rev-vdW-DF2 predicts that InB2N3 (Amm2) has an average volume per atom of 11 Å3/atom.
DFT (r2SCAN) predicts that SiO2 (silicon(IV) oxide) (Fd-3m) (+3.6% uniaxial strain along [001], other dimensions held) has an energy difference ΔE with respect to the unstrained lattice of 12.64 meV per atom and a σ (uniaxial, tension positive) of 6.976 GPa.
SevenNet-0 (machine-learned potential) predicts that ZB gallium monoarsenide has an average volume per atom of 24 Å3/atom. As measured, GaAs (F-43m) has a volume of 22.59 Å³/atom (diffraction).
MACE-MPA-0 (machine-learned potential) gives ordered GaAs0.5Sb0.5 (Pmm2) (+2.4% biaxial strain in the (100) plane) an average volume per atom of 28 Å3/atom.
DFT (PBEsol) gives Ge2BiSbTe5 (Cm) an average volume per atom of 30 Å3/atom.
rev-vdW-DF2 predicts that rock-salt GeSe (Fm-3m) has an average volume per atom of 22 Å3/atom. Experiment gives GeSe (Pnma) a volume of 22.57 Å³/atom (diffraction).
DFT (PBE) predicts that a free-standing 2D crystal of ordered MnCl1.5Br1.5 has a maximum site-projected spin moment of 3.616 μB.
optB88-vdW predicts that InAgO (Pma2) has a mean density of states in a window of roughly ±0.4 eV centred on E_F of 0.149 states/eV per atom.